First-principles data

According to LDA, CuAu-ordered Ga0.5Al0.5N has a static permittivity of 9.0. At the PBE level, WN2 (space group P63/mmc) (+1.2% uniaxial strain along [0001]) shows a static permittivity of 14.3. According to r2SCAN, ordered Cd0.5Hg0.5BeS2 (space group P3m1) has a static permittivity of 10.8. At the PBE+D3(BJ) level, ordered GaSe0.25S0.75 (space group P3m1) (-2.4% biaxial strain in the (0001) plane, other dimensions held) shows a static permittivity of 9.2. According to PBEsol, MgS (space group P63mc) (-1% biaxial strain in the (0001) plane) has a static permittivity of 6.6. When unstrained MgS (rock salt, Fm-3m) is measured, the static permittivity is 11. At the PBEsol level, GaAl5P3As3 (space group P3m1) (+1% biaxial strain in the (0001) plane) shows a static permittivity of 11.6. At the PBEsol level, Br2 Cl1 In3 (space group P-6m2) (remark: doubtful) shows a static permittivity of 37.5. According to PBE, rutile GeO2 (space group P42/mnm) (-2% biaxial strain in the (001) plane) has a static permittivity of 13.9. When unstrained GeO2 (P42/mnm) is measured, the static permittivity is 14.5 (single crystal, in the basal plane, infrared reflectance). At the PBEsol level, ordered Ga0.5Al0.5P (space group Cm) shows a static permittivity of 11.6. According to PBEsol, willemite-II Si3N4 has a static permittivity of 9.5. In the lab, Si3N4 (phase not stated) shows a static permittivity of 7 (microwave). According to PBE, Mg2PBr (space group P3m1) has a static permittivity of 13.2. According to PBEsol, ordered Mg0.5Zn0.5O (space group Cm) (+1.5% biaxial strain in the (001) plane, other dimensions held) has a static permittivity of 8.0. At the PBEsol level, Fe2P-type BaCl2 shows a static permittivity of 11.0. Experimentally, BaCl2 (Pnma) has a static permittivity of 9.81 (298 K). According to r2SCAN, α-Na2MoO4 (+1% uniaxial strain along [001], other dimensions held) has a static permittivity of 6.1. Measurements on unstrained Na2MoO4 (Fd-3m) find a static permittivity of 4.1 (ceramic, microwave, 13.394 GHz). According to PBEsol, Mg2 O3 Zn1 (space group P-3m1) (-1.6% biaxial strain in the (0001) plane) has a static permittivity of 12.9. According to PBEsol, normal spinel Mg2TiO4 (space group Fd-3m) has a static permittivity of 9.8. As measured, it has a static permittivity of 14 (ceramic).